Calculated properties

When In₃GaSe₄ (indium gallium selenide) (P3m1) (-2.4% uniaxial strain along [1-100]) is calculated with PBE+D3(BJ), the calculated smallest direct gap is 0.474 eV.
We ran GGA-PBE on Bi2InGaO6 (P-6m2) and found that its calculated smallest direct gap is 1.971 eV.
When La₃YAl₄O₁₂ (lanthanum yttrium aluminum oxide) (Im3̄m) (at 3 GPa) is calculated with GGA-PBEsol, the calculated smallest direct gap is 3.345 eV.
When GeSiO4 (P21) is calculated with HSE06@PBE, the calculated smallest direct gap is 6.227 eV.
We ran r²SCAN on LiAlO2 (P63/mmc) (on the lattice of LiGaO2) and found that its calculated smallest direct gap is 4.082 eV.
We ran HSE06@PBE on Na₆S₅O (P31m) and found that its calculated smallest direct gap is 2.543 eV.
We ran PBE0@PBE on BaSrHfZrO₆ (Pmmm) and found that its calculated smallest direct gap is 6.045 eV.
When a sheet of ZrSe2 is calculated with HSE06@PBE, the calculated smallest direct gap is 2.072 eV.
When an isolated sheet of Bi₂Te₃ (bismuth telluride) (+2% uniaxial strain along a shortest lattice vector) is calculated with GLLB-SC, the calculated smallest direct gap is 1.901 eV.
When RbKCl₂ (rubidium potassium chloride) (P4/mmm) (+1.5% uniaxial strain along [100]) is calculated with PW91, the calculated smallest direct gap is 4.970 eV.
When 2H-CuAlO2 (P63/mmc) (+1.2% biaxial strain in the (0001) plane) is calculated with r²SCAN, the calculated smallest direct gap is 2.867 eV.
We ran HSE on an isolated sheet of MoS₂ (molybdenum sulfide) (+1% uniaxial strain in its plane, at right angles to a shortest lattice vector) and found that its calculated smallest direct gap is 2.101 eV.
Experiment gives unstrained BaSnO3 (cubic perovskite, Pm-3m) a smallest direct gap of 3.5 eV (approximate). When BaSnO3 (Pm-3m) (on the lattice of BaFeO3) is calculated with MS2, the calculated smallest direct gap is 4.062 eV.
When CdN₂ (cadmium nitride) (Pna2₁) is calculated with HSE03, the calculated smallest direct gap is 1.674 eV.
When SnF₂Br₂ (Cmmm) is calculated with rVV10, the calculated smallest direct gap is 0.926 eV.
When CaCdGeP₂ (P6₃mc) is calculated with r²SCAN, the calculated smallest direct gap is 0.191 eV.
We ran HSE06@PBE on Al₂PAs (Cm) (+1.6% biaxial strain in the (001) plane) and found that its calculated smallest direct gap is 2.464 eV.
Measurements on unstrained ZnSe (F-43m) find a band gap of 2.7 eV (bulk). When zinc-blende ZnSe (F-43m) (+2% biaxial strain in the (001) plane, other dimensions held) is calculated with RPBE, the calculated smallest direct gap is 1.029 eV.
As measured, TiO2 (I41/amd) has a smallest direct gap of 3.98 eV (anatase, experiment quoted from earlier work). When anatase TiO₂ is calculated with mBJ, the calculated smallest direct gap is 3.518 eV.
Experiment gives SiC (3C, F-43m) a smallest direct gap of 6.0 eV (298 K). When moissanite-6H (SiC) is calculated with GFN1-xTB (tight binding), the calculated smallest direct gap is 2.961 eV.
Measurements on unstrained LiCl (NaCl structure, Fm-3m) find a band gap of 9.4 eV. We ran GW (G₀W₀@PBE) on rock-salt LiCl (-1.6% uniaxial strain along [001]) and found that its calculated smallest direct gap is 9.100 eV.
We ran GLLB-SC on Ga₃Al₃AsP₅ (P1) (at 0.5 GPa) and found that its calculated smallest direct gap is 2.619 eV.
When YScAlN3 (Amm2) (at 8 GPa) is calculated with rVV10, the calculated smallest direct gap is 0.471 eV.
Experimentally, Si3N4 (Fd-3m) has a band gap of 4.85 eV (powder, soft X-ray emission and absorption). When β-Si₃N₄ is calculated with HSE06@PBE, the calculated smallest direct gap is 5.959 eV.